With HSE06+D3, we obtain for C10H10Fe (P21/c) (at 1 GPa) a calculated direct gap Eg,dir of 4.845 eV.

With PBE0, we obtain for Ag5FCl4 (I4/mmm) a calculated electronic band gap of 2.55 eV.

With MEAM (force field), we obtain for Mn5Fe2Co3 (P4/mmm) a single-crystal elastic constant C44 of 95.46 GPa, a Poisson's ratio from the Hill-averaged bulk and shear moduli of 0.368, a longitudinal sound velocity vl (polycrystalline) of 5.382 km/s, a transverse acoustic velocity vT in polycrystalline form of 2.459 km/s and a Debye temperature derived from elastic moduli of 364.4 K.

With N12, we obtain for C16H10ZnN4O2 (P-1) (at 6 GPa) (remark: doubtful) an electron band mass of 5.00 m0.

Calculations on Mg4Hf4Cu3AgAu4 (P-43m) with DFT-HSE06 yield a calculated electronic band gap of 0.00 eV.

With DFT-PBEsol, we obtain for Na4HgP2 (R-3m) (-1.5% uniaxial strain along [0001]) a frequency of the lowest Γ-point optical mode (negative values denote imaginary frequencies) of 37.15 cm⁻¹.

With SG4, we obtain for K8AgAuBr6 (Immm) (remark: doubtful: it includes the strain energy of another functional's geometry) an enthalpy of formation of -1.24 eV/atom.

Calculations on 6H-BaRuO3 (P63/mmc) with DFT-r2SCAN yield a cell volume per atom of 13.2 Å^3/atom. Experiment gives BaRuO3 (R-3m) a volume of 13.78 Å³/atom (diffraction).

Calculations on VIr2 (Cmcm) with DFT-r2SCAN yield a density of states N(E) averaged over approximately EF ± 0.2 eV of 0.903 states/eV per atom.

Calculations on Y6WO12 (R-3) with r²SCAN+rVV10 yield a calculated electronic band gap of 3.44 eV.

Calculations on URhIn (P-62m) (+0.5% biaxial strain in the (0001) plane) with DFT-PBEsol yield a density of states N(E) averaged over approximately EF ± 0.2 eV of 2.047 states/eV per atom, a spin polarisation near the Fermi level of 57.61 %, a maximum site-projected spin moment of 1.697 μB, a strain energy of 0.474 meV/atom and a ⟨σ∥⟩ (tension positive) of 0.464 GPa.

With DFT-r2SCAN, we obtain for Sc2Mo2BC2 (P1) a cell volume per atom of 13.4 Å^3/atom.

Calculations on Sc8In2AlGa (Imm2) (+3% biaxial strain in the (100) plane) with DFT-r2SCAN yield a largest Al–ligand distance in the first coordination shell of 3.331 angstrom and an out-of-plane strain ε⊥ for the (100) orientation of -2.264 %.

Calculations on beryllium oxide (P4_2/mnm) with PET-MAD-S 1.6+D3(BJ) (machine-learned potential) yield a cell volume per atom of 7.0 Å^3/atom. Experimentally, it has a volume of 6.97 Å³/atom (diffraction).

With DFT-PBEsol, we obtain for Ag6SbPS6 (R3) an electron band mass of 0.40 m0.

With PET-OMat-S (machine-learned potential), we obtain for Nb3VCr2Co2 (Cmcm) a transverse acoustic velocity vT in polycrystalline form of 2.553 km/s and a Debye temperature derived from elastic moduli of 354.9 K.

With DFT-PBEsol, we obtain for Ti7W6O30 (P3) (remark: without LO-TO splitting) a highest-frequency Γ mode without LO–TO splitting of 991 cm⁻¹.

Calculations on CaMnCl6 (R-3) with SCAN yield a magnetic moment per atom of 0.38 Bohr magnetons per atom.

With DFT-PBEsol, we obtain for BaLuCuS2Se (Cmcm) a cell volume per atom of 22.8 Å^3/atom.

With DFT-r2SCAN, we obtain for PbGe2SSe2 (Imm2) (at 4 GPa) an optical transition energy (median) of 2.385 eV.

Calculations on RbCuGeF6 (P312) with DFT-r2SCAN yield a cell volume per atom of 16.9 Å^3/atom.

With DFT-PBEsol, we obtain for CrGaBr2F (P4/mmm) (spins alternating (100) planes) a cell volume per atom of 21.5 Å^3/atom.

Calculations on Mg2Co2Pb (P4/mbm) with DFT-HSE06 (remark: doubtful: the cell isn't fully relaxed) yield an enthalpy of formation of 0.08 eV/atom.

Calculations on TiSi2O6 (C2) (+3.6% uniaxial strain along [010]) with DFT (LDA) (remark: doubtful) yield a hole conductivity effective mass (directional harmonic mean) of 2.485 m0.